Within PET-OMat-S (machine-learned potential), In2Ga3Al3N8 (space group Pm) is found to have a Hill-averaged shear modulus GH of 91.95 GPa, a Young's modulus E in the Hill approximation of 231.3 GPa, a ν_VRH of 0.258, a hardness (Vickers, empirical estimate) of 13.88 GPa, a longitudinal wave speed cL in a polycrystal of 7.280 km/s and a transverse sound velocity vt of the polycrystalline aggregate of 4.160 km/s.
Ti₂CN (space group P4/mmm, tetragonal) was studied in SevenNet-0 (machine-learned potential), where its Hill-averaged shear modulus GH equals 159.2 GPa, its Young's modulus E in the Hill approximation equals 398.3 GPa, its elastic stiffness c11 equals 475.9 GPa, its elastic stiffness c12 equals 196.3 GPa, its elastic stiffness c13 equals 128.3 GPa and its elastic stiffness c33 equals 539.0 GPa. As measured, Ti2CN (alloy, Fm-3m) has a Young's modulus of 430 GPa (sound velocity).
Within PBEsol, Zn2GaAl3O8 (space group R-3m) is found to have a Hill-averaged shear modulus GH of 97.84 GPa, a Young's modulus E in the Hill approximation of 252.0 GPa, an elastic stiffness c11 of 346.8 GPa, an elastic stiffness c12 of 126.8 GPa and an elastic stiffness c13 of 112.7 GPa.
Within PET-OMat-S+D3(BJ) (machine-learned potential), Zn₆SSe₃Te₂ (space group P3m1, trigonal) is found to have a Hill-averaged shear modulus GH of 24.09 GPa, a Young's modulus E in the Hill approximation of 63.53 GPa, an elastic stiffness c11 of 93.62 GPa, an elastic stiffness c12 of 46.47 GPa, an elastic stiffness c13 of 32.45 GPa and an elastic stiffness c33 of 115.0 GPa.
Co4SiGe3 (space group Pm) was studied in PET-OMat-S (machine-learned potential), where its Hill-averaged shear modulus GH equals 57.98 GPa, its Young's modulus E in the Hill approximation equals 154.9 GPa, its ν_VRH equals 0.336, its longitudinal wave speed cL in a polycrystal equals 5.505 km/s, its transverse sound velocity vt of the polycrystalline aggregate equals 2.735 km/s and its Debye temperature derived from elastic moduli equals 389.6 K.
Within PBEsol, Al₄SbP₃ (space group P4̄3m, cubic) is found to have a Hill-averaged shear modulus GH of 40.06 GPa, a Young's modulus E in the Hill approximation of 102.2 GPa, an elastic stiffness c11 of 112.7 GPa, an elastic stiffness c12 of 57.63 GPa and an elastic stiffness c44 of 51.50 GPa.
La2Pd2GaAs (space group Imm2) was studied in SevenNet-0 (machine-learned potential), where its Hill-averaged shear modulus GH equals 16.30 GPa and its Young's modulus E in the Hill approximation equals 45.69 GPa.
MgZnCl₄ (space group C2/m, monoclinic) was studied in PBE+D3(BJ), where its Hill-averaged shear modulus GH equals 12.00 GPa, its Young's modulus E in the Hill approximation equals 30.64 GPa and its ν_VRH equals 0.277.
Sn₄ZnTe₅ (space group I4/mmm, tetragonal) was studied in PET-OMAD-S (machine-learned potential), where its Hill-averaged shear modulus GH equals 20.84 GPa, its Young's modulus E in the Hill approximation equals 54.13 GPa, its elastic stiffness c11 equals 70.00 GPa, its elastic stiffness c12 equals 47.74 GPa, its elastic stiffness c13 equals 13.16 GPa and its elastic stiffness c33 equals 115.0 GPa.
B₂NP (space group R3m, rhombohedral) was studied in LDA, where its Hill-averaged shear modulus GH equals 196.1 GPa, its Young's modulus E in the Hill approximation equals 458.8 GPa, its elastic stiffness c11 equals 466.2 GPa, its elastic stiffness c12 equals 99.38 GPa, its elastic stiffness c13 equals 82.43 GPa and its elastic stiffness c33 equals 637.0 GPa.
Within MACE-MPA-0 (machine-learned potential), 3C-aluminum nitride is found to have a Hill-averaged shear modulus GH of 116.0 GPa, a Young's modulus E in the Hill approximation of 293.1 GPa, an elastic stiffness c11 of 298.6 GPa, an elastic stiffness c12 of 160.4 GPa, an elastic stiffness c44 of 164.2 GPa and a ν_VRH of 0.263. In the lab, AlN (P63mc) shows a shear modulus of 127 GPa (ceramic) and a Poisson's ratio of 0.25 (ceramic, 298 K). In the lab, AlN (hexagonal, P63mc) shows a Young's modulus of 310 GPa.
FeCo₄Ni (space group P3m1, trigonal) was studied in EAM (force field), where its Hill-averaged shear modulus GH equals 59.05 GPa, its Young's modulus E in the Hill approximation equals 158.7 GPa, its elastic stiffness c11 equals 248.6 GPa, its elastic stiffness c12 equals 155.3 GPa, its elastic stiffness c13 equals 99.26 GPa and its elastic stiffness c33 equals 317.5 GPa.
Ta₅C₆ (space group P6₃/mcm, hexagonal) was studied in PET-OMAD-S (machine-learned potential), where its Hill-averaged shear modulus GH equals 149.1 GPa, its Young's modulus E in the Hill approximation equals 373.4 GPa, its elastic stiffness c11 equals 455.4 GPa, its elastic stiffness c12 equals 121.7 GPa, its elastic stiffness c13 equals 173.3 GPa and its elastic stiffness c33 equals 413.2 GPa.
Within GFN1-xTB (tight binding), PbGe₇ (space group P3m1, trigonal) is found to have a Hill-averaged shear modulus GH of 23.20 GPa, a Young's modulus E in the Hill approximation of 61.82 GPa, an elastic stiffness c11 of 90.52 GPa, an elastic stiffness c12 of 47.15 GPa, an elastic stiffness c13 of 42.56 GPa and an elastic stiffness c33 of 109.3 GPa.
Within SevenNet-0 (machine-learned potential), yttrium orthoaluminate (YAlO₃) (space group Imma, orthorhombic) is found to have a Hill-averaged shear modulus GH of 86.58 GPa and a Young's modulus E in the Hill approximation of 224.2 GPa.
Within PBEsol, hexagonal tungsten trioxide (space group P6/mmm, hexagonal) is found to have a Hill-averaged shear modulus GH of 116.3 GPa, a Young's modulus E in the Hill approximation of 288.6 GPa, an elastic stiffness c11 of 388.5 GPa, an elastic stiffness c12 of 91.51 GPa and an elastic stiffness c13 of 32.36 GPa.